First-principles data

- GdRuRhGe2 (space group I-4m2): r²SCAN V/N 18 Å3/atom
- calcium carbodiimide (CaCN2) (space group P21/c): r²SCAN V/N 14 Å3/atom; vs experimental value: CaCN2 (R-3m): volume = 14.54 Å³/atom (diffraction)
- VFeZn (space group P3m1): r²SCAN V/N 13 Å3/atom
- Mg5Pd6Si (space group Cmmm): r²SCAN V/N 15 Å3/atom
- NbBr3Cl (space group C2/m): r2SCAN+rVV10 V/N 28 Å3/atom
- TlOH (space group P21): r2SCAN+rVV10 V/N 16 Å3/atom
- CsNa2CrO4 (space group I-42m): r2SCAN+U V/N 17 Å3/atom
- Li3TiV3O8 (space group C2/m): r2SCAN+U V/N 10 Å3/atom
- C6H6ONBr (space group P21): r2SCAN+rVV10 V/N 10 Å3/atom; vs experimental value: volume = 11.13 Å³/atom (293 K, diffraction)
- Ti2MnPd9 (space group P4/mmm): r²SCAN V/N 15 Å3/atom
- copper(I) gallium oxide (CuGaO2) (space group I-42d): r²SCAN V/N 12 Å3/atom; vs experimental value: CuGaO2 (R-3m): volume = 11.32 Å³/atom (diffraction)
- Sr4YTi5O15 (space group C2/m): r2SCAN+U V/N 12 Å3/atom
- potassium manganese(II) phosphate (KMnPO4) (space group P-1): r2SCAN+U V/N 15 Å3/atom
- PtAgZn2 (space group Fm-3m): r²SCAN V/N 15 Å3/atom
- Sr7Pt3 (space group Pnma): r²SCAN V/N 35 Å3/atom; vs experimental value: volume = 34.24 Å³/atom (diffraction)
- Rh10GeAs4 (space group R-3m): r²SCAN V/N 15 Å3/atom
- MgInVO4 (space group C2/m): r2SCAN+U V/N 12 Å3/atom
- TlGa2F9 (space group P321): r²SCAN V/N 13 Å3/atom
- AuTeO4 (space group P21/c): r²SCAN V/N 12 Å3/atom
- dilithium peroxide (Li2O2) (space group P-6m2): r²SCAN V/N 8 Å3/atom; vs experimental value: Li2O2 (P63/mmc): volume = 8.37 Å³/atom (diffraction)
- BaFe(BO3)2 (space group P-1): r2SCAN+U V/N 12 Å3/atom
- Cs2PbHgO4 (space group C2): r²SCAN V/N 22 Å3/atom
- PbAu2F8 (space group I422): r²SCAN V/N 17 Å3/atom
- MoPd5Au4 (space group P4/mmm): r²SCAN V/N 16 Å3/atom
- Sc5Mg2Pt2Ag (space group P4/mbm): r²SCAN V/N 22 Å3/atom
- HgIn8 (space group I4/mmm): r²SCAN V/N 26 Å3/atom
- C4H12Cl2CuN20 (space group P4nc): r2SCAN+rVV10 V/N 10 Å3/atom; vs experimental value: volume = 10.27 Å³/atom (294 K, diffraction)
- NaTlCuI3 (space group P21/m): r2SCAN+rVV10 V/N 34 Å3/atom
- Sc2Fe2C3 (space group C2/m): r²SCAN V/N 11 Å3/atom
- SrCdMnF6 (space group P42nm): r2SCAN+U V/N 16 Å3/atom
- C14H8Cl2CuO4 (space group P21/c): r2SCAN+rVV10 V/N 11 Å3/atom
- NiGe64 (space group R-3m): r²SCAN V/N 23 Å3/atom